Computed values

DFT-PBEsol run on InScMn2O6 in P-3m1, spins ferromagnetic finished: length of lattice vector a = 3.357 Å, c = 11.51 Å, mass per unit volume = 5.405 g/cc, average nearest-neighbour interatomic distance = 1.963 Å
DFT-PBE run on ordered Sc0.25In0.5Ga0.25N in Cmmm finished: length of lattice vector a = 6.447 Å, lattice constant b = 12.91 Å, c = 4.595 Å, mass per unit volume = 6.954 g/cc, average nearest-neighbour interatomic distance = 2.231 Å, shortest N–X distance (X in the first shell) = 2.146 Å
DFT-PBE run on ordered In0.5Ga0.5AlO3 in R3, +1% equibiaxial strain in (0001) finished: length of lattice vector a = 5.134 Å, c = 13.49 Å, mass per unit volume = 5.412 g/cc, average nearest-neighbour interatomic distance = 1.949 Å, shortest In–X distance (X in the first shell) = 2.109 Å, longest In bond length in the first coordination shell = 2.298 Å
DFT-PBE run on ordered Zr0.5Ti0.5O2 in Pmn2_1, -1% equibiaxial strain in (001) finished: length of lattice vector a = 3.110 Å, lattice constant b = 9.445 Å, c = 4.814 Å, mass per unit volume = 4.770 g/cc, average nearest-neighbour interatomic distance = 2.002 Å, shortest Ti–X distance (X in the first shell) = 1.939 Å; vs lab value: unstrained Zr0.5Ti0.5O2 (orthorhombic, Pbcn): density 5.15 g/cm³ (theoretical density from unit cell)
DFT-PBEsol run on hexaindium heptasulfide (In6S7) in P2_1/m finished: length of lattice vector a = 9.059 Å, lattice constant b = 3.878 Å, c = 17.06 Å, mass per unit volume = 5.170 g/cc, average nearest-neighbour interatomic distance = 2.599 Å, conventional unit-cell parameter β = 101.7 deg; vs lab value: a = 9.088 Å (on the paper's own axes)
DFT-PBEsol run on Si2GeC in P-4m2, -1.6% uniaxial strain along [110] finished: length of lattice vector a = 3.404 Å, c = 5.145 Å, mass per unit volume = 3.922 g/cc, average nearest-neighbour interatomic distance = 2.058 Å, shortest Ge–X distance (X in the first shell) = 2.325 Å, longest Ge bond length in the first coordination shell = 2.325 Å
DFT-PBE run on Pb3Ti2SnO9 in Cm, -3% uniaxial strain along [001] finished: length of lattice vector a = 11.09 Å, lattice constant b = 5.518 Å, c = 7.105 Å, mass per unit volume = 7.603 g/cc, average nearest-neighbour interatomic distance = 2.021 Å, shortest Ti–X distance (X in the first shell) = 1.739 Å
DFT-PBEsol run on Ni5Ge3 in C2/c, -3% biaxial strain in the (100) plane finished: length of lattice vector a = 10.86 Å, lattice constant b = 6.459 Å, c = 6.099 Å, mass per unit volume = 9.101 g/cc, average nearest-neighbour interatomic distance = 2.324 Å, shortest Ge–X distance (X in the first shell) = 2.285 Å
DFT-PBEsol run on Mo2TaZr2Hf in Imm2 finished: length of lattice vector a = 5.228 Å, lattice constant b = 5.732 Å, c = 7.605 Å, mass per unit volume = 10.69 g/cc, average nearest-neighbour interatomic distance = 2.813 Å, shortest Zr–X distance (X in the first shell) = 2.713 Å
PBE+D3(BJ) run on ordered In0.75Ga0.25Te0.25Se0.75 in P3m1, -1.2% equibiaxial strain in (0001) finished: length of lattice vector a = 3.981 Å, c = 33.70 Å, mass per unit volume = 5.593 g/cc, average nearest-neighbour interatomic distance = 2.642 Å, shortest Te–X distance (X in the first shell) = 2.783 Å, longest Te bond length in the first coordination shell = 2.785 Å
DFT (LDA) run on NiCoSi in F-43m finished: length of lattice vector a = 5.236 Å, mass per unit volume = 6.744 g/cc, average nearest-neighbour interatomic distance = 2.267 Å
DFT-PBEsol run on MoTe2, sheet finished: length of lattice vector a = 3.491 Å, average nearest-neighbour interatomic distance = 2.706 Å, vertical height h between the lowest and highest atoms = 3.611 Å
DFT-PBEsol run on Al4InScN6 in Cm, -0.75% equibiaxial strain in (010) finished: length of lattice vector a = 5.589 Å, lattice constant b = 9.855 Å, c = 5.074 Å, mass per unit volume = 4.180 g/cc, average nearest-neighbour interatomic distance = 1.928 Å, shortest N–X distance (X in the first shell) = 1.882 Å
DFT-PBEsol run on Sn3In5Au3Sb in Amm2, +0.75% equibiaxial strain in (001) finished: length of lattice vector a = 4.674 Å, lattice constant b = 9.838 Å, c = 13.40 Å, mass per unit volume = 8.852 g/cc, average nearest-neighbour interatomic distance = 2.858 Å, shortest Sb–X distance (X in the first shell) = 3.049 Å
DFT-PBEsol run on LuYO3 in R3c, uniaxial [11-20] strain of +1.5% finished: length of lattice vector a = 5.680 Å, c = 14.76 Å, mass per unit volume = 7.460 g/cc, average nearest-neighbour interatomic distance = 2.187 Å, shortest Lu–X distance (X in the first shell) = 2.173 Å, longest Lu bond length in the first coordination shell = 2.296 Å
DFT-PBEsol run on TaMo2N3 in P-3m1 finished: length of lattice vector a = 2.855 Å, c = 17.10 Å, mass per unit volume = 11.41 g/cc, average nearest-neighbour interatomic distance = 2.173 Å, shortest Ta–X distance (X in the first shell) = 2.190 Å, longest Ta bond length in the first coordination shell = 2.195 Å